First-principles data

When Bi2Se3 (R-3m) is measured, the volume is 28.38 Å³/atom (diffraction). Within MACE-MPA-0+D3(BJ) (machine-learned potential), rhombohedral Bi2Se3 is found to have a volume of 28.3 Å³/atom.

Within PET-MAD-S 1.6+D3(BJ) (machine-learned potential), MoWSe2Te2 (P3m1) (ε_biax = +0.75% in the (0001) plane) is found to have a volume of 23.1 Å³/atom.

Experimentally, CsAu (Pm-3m) has a volume of 38.71 Å³/atom (diffraction). Within r²SCAN, CsCl-type CsAu (Pm-3m) is found to have a volume of 39.2 Å³/atom.

Within PBE+D3(BJ), AlB5As6 (Amm2) is found to have a volume of 18.6 Å³/atom.

ZnCdMg2O4 (P4mm) was studied in PBE, where its volume equals 11.0 Å³/atom.

Within PBEsol, ZnCdMgO3 (P3m1) is found to have a volume of 10.7 Å³/atom.

In the lab, Cu (Fm-3m) shows a volume of 11.58 Å³/atom (diffraction). hcp Cu was studied in BLYP, where its volume equals 12.5 Å³/atom.

AgSn2Sb2 (P-3m1) (at 2 GPa) was studied in PBEsol, where its volume equals 23.6 Å³/atom.

Within PBE, TiAg2BaSe4 (I222) (ε_biax = -2% in the (010) plane) is found to have a volume of 27.9 Å³/atom.

Within PET-MAD-S 1.6 (machine-learned potential), GePb5C2 (R3m) is found to have a volume of 25.9 Å³/atom.

Experimentally, unstrained TiBaO3 (R3m) has a volume of 12.83 Å³/atom (diffraction). Within rigid-ion Morse (force field), TiBaO3 (C2221) (ε_biax = +0.8% in the (001) plane) (remark: doubtful) is found to have a volume of 13.5 Å³/atom.

Within r²SCAN, Ga5InN6 (Cm) (ε_[001] = +3%, uniaxial) is found to have a volume of 12.3 Å³/atom.

TaMoTe4 (P-6m2) (ε_biax = +2% in the (0001) plane) was studied in rev-vdW-DF2, where its volume equals 26.8 Å³/atom.

ordered Hf0.25Zr0.75O2 (P-42m) (ε_biax = -1% in the (110) plane) was studied in PBEsol, where its volume equals 10.9 Å³/atom.

In the lab, unstrained CuHf2 (I4/mmm) shows a volume of 18.64 Å³/atom (diffraction). Within PBEsol, C11b CuHf2 (ε_biax = +0.8% in the (001) plane) is found to have a volume of 18.1 Å³/atom.

Measurements on Os (P63/mmc) find a volume of 13.99 Å³/atom (diffraction). Os (P63/mmc) was studied in PBE, where its volume equals 14.2 Å³/atom.

Ag2GaAlO4 (C2/m) was studied in PBEsol, where its volume equals 10.9 Å³/atom.

Al3P2As (P3m1) was studied in revTPSS, where its volume equals 21.4 Å³/atom.

Within PET-OMAD-S (machine-learned potential), cubic Cs3Sb (Fm-3m) (at a pressure of 1 GPa) is found to have a volume of 42.6 Å³/atom.

Within PBE, GeSi5 (P3m1) (at 3 GPa) is found to have a volume of 20.2 Å³/atom.

Ge2Si (P3m1) was studied in PBE, where its volume equals 22.7 Å³/atom.

Bi6YNa (P4/mmm) (ε_[001] = +2.25%, uniaxial) was studied in PBEsol, where its volume equals 29.1 Å³/atom.

Within r²SCAN+rVV10+SOC, WSSe (P-6m2) is found to have a volume of 19.3 Å³/atom.

RuCuAl2 (Amm2) (-2% biaxial strain in the (001) plane) was studied in PET-OMat-S (machine-learned potential), where its volume equals 13.2 Å³/atom.

Experimentally, unstrained SnSe (Fm-3m) has a volume of 27.27 Å³/atom (diffraction). Within LDA, rocksalt SnSe (ε_biax = -0.75% in the (001) plane) is found to have a volume of 25.2 Å³/atom.

ordered WS1.25Se0.75 (P3m1) (ε_biax = -2% in the (0001) plane) was studied in MACE-MPA-0+D3(BJ) (machine-learned potential), where its volume equals 18.1 Å³/atom.

WTaN2 (Pmm2) (ε_biax = +3% in the (010) plane) was studied in PET-OMat-S (machine-learned potential), where its volume equals 11.1 Å³/atom.

Within LDA, TiCo2RuSi8 (P4/mmm) is found to have a volume of 13.7 Å³/atom.

ordered TaTe0.25Se1.75 (P3m1) was studied in PBE+D3(BJ), where its volume equals 21.6 Å³/atom.

Within LDA, LiBiSbCl (R3m) (at 1 GPa) is found to have a volume of 29.0 Å³/atom.

Within EAM (force field), Ni2PtFe (Pmm2) is found to have a volume of 11.7 Å³/atom.

Within rev-vdW-DF2, Cd3SO6 (P21/m) is found to have a volume of 13.2 Å³/atom.